Simulation summary

Within DFT (PBEsol), CaMg6La [P-6m2] is found to have a density of states N(E) averaged over approximately EF ± 0.4 eV of 0.761 states/eV per atom.
Within r2SCAN+D3(BJ)-ATM+SOC, neutral S_{i} in rhombohedral Y8GeSe3S3 [R-3m] (30 atoms/cell) is found to have a density of states N(E) averaged over approximately EF ± 0.4 eV of 0.379 states/eV per atom.
Within DFT (PBEsol), Bi_{Ge} (site 3 of 4) in trigonal SnGe2Se2Te [P3m1] (25% Bi substitution) is found to have a calculated highest occupied to lowest unoccupied eigenvalue gap of 0.000 eV.
Hf3Zr2S4Se6 [Cm] was studied in r2SCAN+D3(BJ), where its harmonic mean of the directional hole effective masses equals 0.680 m_0.
rhombohedral Au3Cu(10-10) [R-3m] (8.2 Å slab) was studied in HSEsol, where its density of states N(E) averaged over approximately EF ± 0.2 eV equals 0.256 states/eV per atom.
tetragonal Ra2VNbO6 [I4/mmm] was studied in HISS (remark: not the ground state), where its highest spin moment of any atom equals 1.656 μ_B.
Within DFT (PBEsol), Co2PdNi [P-6m2] is found to have a K0 of 221 GPa.
Within DFT-LDA, tetragonal NbAuAl [I4mm] is found to have a density of states N(E) averaged over approximately EF ± 0.4 eV of 0.501 states/eV per atom.
Within HSE06 hybrid DFT, trigonal Hf9Zr13Ta2N24 [P31m] (middle dopant pair) is found to have a density of states N(E) averaged over approximately EF ± 0.4 eV of 0.224 states/eV per atom.
The (110) surface of Cu2HgSiS2Se2 [Fmm2] (13.9 Å film) was studied in r2SCAN meta-GGA, where its average nearest-neighbor distance equals 2.279 Å, its slab thickness between the outermost nuclei equals 13.70 Å and its shortest interatomic distance equals 2.051 Å.
Within r2SCAN meta-GGA, orthorhombic ZrP2O7(0 0 1) [Pnnm] (8.2 Å slab) is found to have a calculated minimum vertical band gap of 2.273 eV.
Co2FeAl [Fm-3m] was studied in HSE06 hybrid DFT (remark: doubtful: the cells may be in different spin or electronic states, so their differences needn't come from the stated change), where its density of states N(E) averaged over approximately EF ± 0.4 eV equals 0.490 states/eV per atom, its degree of spin polarisation around EF equals -43.48 % and its highest spin moment of any atom equals 3.173 μ_B. When CoFe0.5Al0.5 (Pm-3m) is measured, the ordered moment is 2.68 μB (film, 10 nm, for Fe, 300 K, XMCD sum rules).
Within BLYP, monoclinic FeIr2Ni8 [C2/m] is found to have a calculated VBM–CBM gap of 0.0 eV.
tetragonal Ti3Cu2Al [P4/mmm] was studied in AM05, where its density of states N(E) averaged over approximately EF ± 0.4 eV equals 1.073 states/eV per atom.
monoclinic Pd2AuSn4(1 1 0) [C2/m] (11.2 Å slab) was studied in vdW-DF-cx, where its electron work function equals 4.3 eV.
Within DFT (PBEsol), a (001) film of Hf4VC5 (~11 Å thick ({100} of the parent cubic lattice)) is found to have an electron work function of 4.0 eV.
orthorhombic Si8C2SnGe5 [Fmm2] was studied in HSE06 hybrid DFT (remark: doubtful: it includes the strain energy of another functional's geometry), where its enthalpy of mixing ΔH_mix from the P-4m2 end members Si4CGe3 and Si4CSn3 equals 16.28 meV atom⁻¹.
trigonal Nb2MoAl3N6 [P3m1] was studied in r2SCAN+rVV10, where its density of states N(E) averaged over approximately EF ± 0.4 eV equals 0.453 states/eV per atom.
Within HSE12, a sheet of rhombohedral ScBr3 [R-3] (2-layer-thick film) is found to have a calculated VBM–CBM gap of 4.7 eV. When bulk ScBr3 (R-3) is measured, the optical gap is 3.5 eV (p to d band edge, approximate, optical absorption).
Neutral V_{Hf} in trigonal HfCo3Al2 [P-3m1] (36 atoms/cell) was studied in DFT (PBEsol), where its density of states N(E) averaged over approximately EF ± 0.4 eV equals 0.632 states/eV per atom, its net spin magnetic moment per cell equals 0.000 μ_B and its highest spin moment of any atom equals 0.000 μ_B.
Neutral V_{Ti} (11-fold site) in orthorhombic Ti5GeSi2 [Fmmm] (32 atoms/cell) was studied in r2SCAN meta-GGA, where its mean outward relaxation of the nearest neighbours around the defect equals -0.005 Å and its largest displacement magnitude among host-lattice atoms equals 0.140 Å.
Within r2SCAN meta-GGA, tetragonal Nb5Cr4Fe(1 1 0) [P4/mmm] (4.3 Å slab) is found to have a total magnetic moment per atom of 0.9 Bohr magnetons per atom.
A neutral Ir vacancy in Mg2IrAl3 [R-3m] (24-atom cell, from the pure elements) was studied in r2SCAN+SOC (remark: doubtful: it includes the strain energy of another functional's geometry), where its defect formation energy equals 2.6 eV.
Within HSE06 hybrid DFT, trigonal Cs2Sb2Al2O7 [P-3m1] is found to have a calculated VBM–CBM gap of 4.8 eV.
tetragonal Al2SiS(1 1 0) [I-42d] (15.7 Å slab) was studied in r2SCAN+D4, where its E_vac − E_VBM equals 5.3 eV.
Within HSE06 hybrid DFT, C14 TiCr2(10-10) [P6_3/mmc] (8.4 Å slab) is found to have a calculated VBM–CBM gap of 0.0 eV.
Neutral S_{Ge} in tetragonal Li2MgGeS4 [I-4] (supercell size: 32 atoms, reference: pure elements) was studied in rev-vdW-DF2 (remark: doubtful: it includes the strain energy of another functional's geometry), where its defect formation energy equals 3.4 eV.
Within DFT (PBEsol), AuCu2Zn [F222] is found to have a density of states N(E) averaged over approximately EF ± 0.4 eV of 0.296 states/eV per atom, a Hill shear modulus of 40.60 GPa, a VRH-averaged elastic modulus E of 112.1 GPa, a ν_VRH of 0.381, a polycrystalline P-wave velocity of 4.164 km/s and an isotropic aggregate VS of 1.828 km/s.
Within r2SCAN meta-GGA, Ge_{N} in rhombohedral Lu2C3N6 [R32] (1/18 substitution) is found to have a substitution energy E_sub of 4.4 eV.
A sheet of WMoS4 [Cm] (2 layers) was studied in r2SCAN+D3(BJ), where its average nearest-neighbor distance equals 2.401 Å, its z_max − z_min of the atomic positions equals 9.308 Å and its average interlayer spacing equals 6.191 Å.
Within DFT-LDA, rhombohedral Ni3Se2(0001) (14.2 Å slab) is found to have a calculated VBM–CBM gap of 0.0 eV.
Sb substituting for Te (site 1 of 4) in HfZr2Se2Te4 [P1] (1 in 16) was studied in r2SCAN+D3(BJ), where its lattice parameter a equals 3.907 Å, its unit-cell edge length b equals 6.576 Å, its lattice parameter c equals 10.33 Å, its doped-site bond distance d_avg, averaged over the 3 nearest neighbours equals 2.848 Å and its atomic volume change ΔΩ/Ω0 equals -1.098 %.